Simulation summary

PBEsol predicts that TaW in Cmmm (+3% uniaxial strain along [100]) has a unit cell dimension a of 3.302 angstrom, a b lattice parameter of 4.531 angstrom, a length of lattice vector c of 4.464 angstrom, a crystal density of 18.14 g/cm3, a mean distance to the closest neighbouring atom of 2.776 angstrom and a minimum distance from W to its nearest neighbors of 2.776 angstrom.
r2SCAN predicts that V10Sn3Si3 in P-62m (on the lattice of V10Ge3Si3) has a mean distance to the closest neighbouring atom of 2.404 angstrom and a ⟨d⟩ from the Sn site to its 11 NNs of 2.639 angstrom.
PBEsol gives intermetallic CoPd3Ni2 in C2/m, No. 12 (-4.5% strain applied along the [001] axis) an average DOS within approximately ±0.2 eV of the Fermi level of 1.227 states/eV per atom, a spin polarization near the Fermi level of -75.13 % and a largest local spin magnetic moment μ_spin of 1.901 μB.
LDA predicts that lanthanum yttrium oxide (LaY3O6) in Cm, No. 8 (-0.8% strain applied along the [001] axis) has a harmonic mean of the directional hole effective masses of 0.979 m₀.
PBEsol gives zinc germanium nitride in R-3m, No. 166 ((10-10) biaxial strain, ε = +1.5%) an electron effective mass m* of 0.38 m₀.
PBEsol gives Mg3SbBi in P3m1, No. 156 ((0001) biaxial strain, ε = -1.6%) an average volume per atom of 26.0 Å^3/atom.
PBE gives B1 titanium carbide an average DOS within approximately ±0.2 eV of the Fermi level of 0.150 states/eV per atom, a ħω_p (directional average) of 3.603 eV, a ⟨ρλ⟩ (orientational average) of 23.30 10⁻¹⁶ Ω m² and an average v_F of 5.673 10⁵ m/s.
PBE gives vanadium aluminum boride (VAlB4) in Pmmm, No. 47 (remark: without LO-TO splitting) a highest optical phonon frequency at Γ of 950 cm⁻¹.
PBEsol gives intermetallic Fe2CoPd in Cmmm, No. 65 a magnetic moment per atom of 1.85 Bohr magnetons per atom.
PBE predicts that an atomically thin sheet of TiSeTe (remark: doubtful) has an ionisation energy of 5.28 eV.
MACE-MPA-0 (machine-learned potential) predicts that lanthanum yttrium aluminum oxide (LaYAl2O6) in I-42m, No. 121 ((001) biaxial strain, ε = -2.4%) has an average volume per atom of 10.5 Å^3/atom.
PBEsol gives cobalt nickel silicide (CoNiSi4) in P4/mmm, No. 123 (+1.5% strain applied along the [100] axis) an average DOS within approximately ±0.2 eV of the Fermi level of 0.193 states/eV per atom.
LDA gives HgIn2Te4 in Ama2 an average volume per atom of 33.9 Å^3/atom. When HgIn2Te4 (I-4) is measured, the volume is 33.81 Å³/atom (diffraction).
LDA gives CsCdClI2 in Pmmm (remark: doubtful) an electron effective mass m* of 0.23 m₀.
PBEsol gives yttrium indium aluminum nitride (YInAlN3) in P3m1, No. 156 ((0001) biaxial strain, ε = -2%) a unit cell dimension a of 3.167 angstrom, a length of lattice vector c of 7.859 angstrom, a crystal density of 6.635 g/cm3, a mean distance to the closest neighbouring atom of 2.210 angstrom, a minimum distance from Al to its nearest neighbors of 2.125 angstrom and a longest Al bond length in the first coordination shell of 2.149 angstrom.
GLLB-SC predicts that WMoSe2Te2 in Cm, No. 8 (+2.4% strain applied along the [010] axis) has an electron effective mass m* of 0.54 m₀.
vdW-DF2 gives CoNiGeSi in Pmn21, No. 31 an average DOS within approximately ±0.2 eV of the Fermi level of 0.326 states/eV per atom.
r2SCAN predicts that hafnium niobium molybdenum carbide (Hf2Nb2Mo2C5) in Cm, No. 8 ((001) biaxial strain, ε = -0.8%) has a unit cell dimension a of 5.498 angstrom, a b lattice parameter of 9.309 angstrom, a length of lattice vector c of 5.556 angstrom, a crystal density of 9.887 g/cm3, a mean distance to the closest neighbouring atom of 2.120 angstrom and a minimum distance from Nb to its nearest neighbors of 2.099 angstrom.
PBE gives potassium magnesium arsenide (KMgAs) in P4/nmm, No. 129 an average volume per atom of 27.4 Å^3/atom.
PBE predicts that Mn3SO6 in R3 has an electron effective mass m* of 0.38 m₀.
rev-vdW-DF2 gives TaSi3C4 in Pm (at 3 GPa) an average DOS within approximately ±0.2 eV of the Fermi level of 0.292 states/eV per atom.
LDA gives half-Heusler LiMgP in F-43m, No. 216 (-0.5% strain applied along the [110] axis) an average volume per atom of 17.2 Å^3/atom.
vdW-DF-cx predicts that Y2AsPO8 in I-4m2, No. 119 has an average volume per atom of 12.6 Å^3/atom.
HSE03 gives dicopper tin trisulfide in Cm, No. 8 (Cm ordering) a calculated band-gap energy of 0.00 eV.